## CsPd4PTe2 (space group P4/mmm)
r2SCAN meta-GGA results
net magnetic moment μ: 0.00 μB/atom

## LiGeBr₃ (space group Pna2₁)
r2SCAN meta-GGA results
density: 3.29 g/cm^3
E_hull (compound itself excluded from the hull): 57 meV atom⁻¹
atomization energy per atom: 2.89 eV atom⁻¹

## tungsten trioxide (WO₃) (space group R-3c)
r2SCAN meta-GGA results
mean atomic volume: 13.1 Å^3/atom
observed: WO3 (P21/c): volume = 13.22 Å³/atom (diffraction)

## HgSrS₂ (space group R-3m)
r²SCAN with independent particles and HSE06's gap results
IPA optical dielectric constant: 4.03
Abbe number (νd): 16.6
polarization-dependent absorption edge shift: 0.34 eV
photovoltaic efficiency limit for an absorber thickness of 500 nm: 0.2 %
absorption coefficient at 589 nm: 0.00 per μm

## Pt₄Pd₃IrP (space group Cmcm)
DFT (PBEsol) results
formation energy: -0.18 eV atom⁻¹

## antiperovskite SnLa₃C
r2SCAN meta-GGA results
r2SCAN resistivity of a square wire of width 8 nm at 300 K: 119.5 uOhm cm

## Mo₂BaAs₂ (space group Amm2)
r²SCAN+rVV10 results
maximum plasma frequency: 2.17 eV
plasma frequency anisotropy ωp,max/ωp,mid: 2.8

## cesium tungstate (Cs₂WO₄) (space group R3m)
r2SCAN meta-GGA results
mean atomic volume: 29.9 Å^3/atom

## lanthanum sulfide bromide (LaSBr) (space group P-62m)
HSE06 hybrid DFT results
calculated band-gap energy: 2.42 eV

## K4CaZnTe4 (space group I222)
HSE06 hybrid DFT results
calculated smallest valence-to-conduction band separation at the same k-point: 3.07 eV

## Li3Pd2Bi2 (space group R3m), wavelength: 633, thickness: 10
DFT (PBEsol) results
CIELAB b*: 26
CIELAB chroma: 41
flat-surface absorptance averaged over the solar spectrum: 33 %
VLT of a 10 nm film: 74 %
energy width of the hyperbolic regime: 0.00 eV

## TaPaC₂ (space group R-3m)
the learned potential PET-MAD, at its own relaxed structure and not DFT's results
mean atomic volume of the MLFF-optimized structure: 13.55 Å^3/atom
formation energy from a machine learning potential at its own optimized geometries: -0.783 eV atom⁻¹
energy relative to competing phases from a machine-learning potential at its own optimized geometries: 49 meV atom⁻¹

## anti-CdI2-type dititanium oxide
r²SCAN+rVV10, from the optical spectrum results
ħω_p (Drude): 3.83 eV

## palladium cobaltate (CoPdO₂) (space group P6₃/mmc)
r2SCAN meta-GGA results
density: 8.00 g/cm^3
E_hull (compound itself excluded from the hull): -74 meV atom⁻¹
atomization energy per atom: 4.69 eV atom⁻¹
D(EF): 0.13 per eV per atom

## Mn₂BaSb₂ (space group I4/mmm)
r²SCAN+rVV10 results
CBM effective mass: 0.35 m₀

## cuspidine-type Al₂Er₄O₉
r2SCAN meta-GGA results
formation energy: -3.75 eV atom⁻¹